HSE06 predicts that the (11-20) surface of CaZn2P2 [No. 164] (6.0 Å slab) has a theoretical energy gap of 1.44 eV.
optB88-vdW predicts that InGaAl2O6 [No. 1] (remark: doubtful) has a hole conductivity effective mass (directional harmonic mean) of 4.767 mₑ.
PBE gives the (110) surface of Ti2N2O [No. 36] (15.6 Å slab) (remark: doubtful: the cells may differ in a second way, such as a distortion that only some of them made, so their differences needn't come from the stated change) an avg. NN distance rNN of 1.869 Å, a slab thickness between the outermost nuclei of 12.36 Å and a shortest interatomic distance of 1.796 Å.
PBEsol predicts that N substituting for C (N_{C}) in SrFeCO2 [No. 123] (25% N-doped) has a density of states within about 0.4 eV of the Fermi energy of 0.399 states/eV per atom, a degree of spin polarisation around EF of -28.10 %, a net spin magnetic moment per cell of 7.515 μ_B and a maximum site-projected spin moment of 1.978 μ_B.
PBE+D3 gives Ga substituting for Zn in wurtzite ZnTe [P63mc] (under +1% of biaxial strain in the (0001) plane, 5.56% Ga) (remark: doubtful) a net spin magnetic moment per cell of 0.258 μ_B and a maximum site-projected spin moment of 0.063 μ_B.
LDA gives the (101) surface of Ta2Si [I4/mcm] (7.7 Å film) a density of states within about 0.2 eV of the Fermi energy of 0.795 states/eV per atom.
PBEsol predicts that Si substituting for In in HgIn [R-3m] (under +2.4% of biaxial strain in the (0001) plane, 4% Si) has a density of states within about 0.4 eV of the Fermi energy of 0.399 states/eV per atom.
r2SCAN gives P substituting for Si (P_{Si}) in hexagonal CrSi2 (1 out of 18) a net spin magnetic moment per cell of 1.001 μ_B and a maximum site-projected spin moment of 0.640 μ_B.
PBEsol predicts that the (110) surface of CuAl3 [P4/mmm] (7.9 Å film) has a vacuum work function of 4.47 eV.
PBEsol gives ordered Si0.5Ge0.25Sn0.25 [No. 8] an a of 5.677 Å, a b of 5.129 Å, a cell length c of 5.899 Å, a density of 5.406 g/cm³, an avg. NN distance rNN of 2.535 Å and a conventional unit cell angle β of 117.7 deg.
PBE predicts that Ni substituting for Pt (Ni_{Pt}) in Pt2Al3 [No. 164] (1 out of 12) has a substitution energy of 1.15 eV.
HSE06@PBE gives a sheet of GaS [R-3m] (3 layers) a theoretical energy gap of 2.66 eV. In the lab, GaS (3-layer polytype, R-3m) shows a band gap of 2.55 eV (film, room-temperature photoluminescence).
LDA predicts that a neutral Sn monovacancy (V_{Sn}) (site 2 of 2) in SnSSe [No. 160] (24-atom supercell) (remark: doubtful: the moment doesn't fit the electron count, so bands are partly filled on this k-mesh) has a net spin magnetic moment per cell of 2.233 μ_B and a maximum site-projected spin moment of 0.371 μ_B.
PBE predicts that Y2ScGaN4 [No. 160] has an effective mass of electrons of 0.30 mₑ.
r2SCAN predicts that the (11-20) surface of Ca2N [R-3m] (5.3 Å film) has a surface energy σ of 0.99 J/m^2.
PBEsol+D3 predicts that BiTeI [No. 186] has a hole conductivity effective mass (directional harmonic mean) of 0.710 mₑ.
PBE gives Cu2AgTaS2Te2 [P2] a hole conductivity effective mass (directional harmonic mean) of 0.575 mₑ and a Cu3TaS2Te2–Ag3TaS2Te2 mixing energy (Cmm2 endmembers as reference) of -8.665 meV atom⁻¹.
r2SCAN gives the neutral Ge self-interstitial (Ge_{i}) in Ca2Ge [No. 139] (24-atom supercell at +1.5% (001) epitaxial strain) (remark: doubtful: the moment doesn't fit the electron count, so bands are partly filled on this k-mesh) a net spin magnetic moment per cell of 1.135 μ_B and a maximum site-projected spin moment of 0.201 μ_B.
PET-MAD-S 1.6 (machine-learned potential) gives Ag2CuSn [No. 11] an incompressibility of 88 GPa.
HSE06 predicts that the (100) surface of Ca4P2O [I4/mmm] (4.5 Å film) has an ionisation energy of 3.35 eV.
HSE06@PBE predicts that the (11-20) surface of ordered In0.75Al0.25P [No. 156] (6.1 Å slab) has an E_vac − E_CBM of 4.09 eV.
PET-OMAD-S (machine-learned potential) predicts that Al substituting for Ge (Al_{Ge}) (next to 1 Ge and 3 Sn) in ordered Ge0.75Sn0.25 [No. 156] (1 out of 27) has a substitution energy of 0.48 eV.
PBE gives a neutral Se monovacancy (v_{Se}) (next to 3 V) in VTaSe4 [No. 187] (24-atom supercell) a density of states within about 0.4 eV of the Fermi energy of 0.621 states/eV per atom, a degree of spin polarisation around EF of 0.07 %, a net spin magnetic moment per cell of 0.199 μ_B and a maximum site-projected spin moment of 0.090 μ_B.
r²SCAN+D3(BJ) predicts that neutral interstitial H (H_{i}) in WN [No. 156] (36-atom supercell) has a density of states within about 0.4 eV of the Fermi energy of 0.577 states/eV per atom.
PBE gives Sc3Cu2AuSi3 [No. 38] a density of states within about 0.4 eV of the Fermi energy of 0.259 states/eV per atom and a ScCuSi–ScAuSi mixing energy (P31m endmembers as reference) of -4.830 meV atom⁻¹.
LDA (VWN) predicts that a two-dimensional structure of MoSSe [No. 186] (1-layer) has a theoretical energy gap of 1.68 eV. Measurements on MoSSe (P3m1) find a band gap of 1.96 eV (film, 1 layer, 13 K, scanning tunnelling spectroscopy).
PBE predicts that BaSrNb2O6 [No. 225] has a density of states within about 0.4 eV of the Fermi energy of 0.258 states/eV per atom.
PBE gives the (110) surface of YPtSb [No. 216] (9.2 Å slab) a surface energy σ of 1.11 J/m^2.
PBE predicts that the (110) surface of chalcopyrite CuAlS2 [I-42d] (9.4 Å film) has an E_vac − E_CBM of 4.05 eV.
PBE gives a neutral Mg-on-Zn antisite (site 4 of 4) in MgCdZn4O6 [P3m1] (36-atom cell, from the pure elements) (remark: doubtful: it includes the strain energy of another functional's geometry) a formation energy E_f of -2.42 eV.
PBEsol predicts that Au6AsPS6 [No. 146] has an atomic volume of 20.5 Å^3/atom.
PBE gives the (10-10) surface of 2H-SiC [No. 186] (H-terminated 13.4 Å slab) an E_vac − E_CBM of 2.30 eV.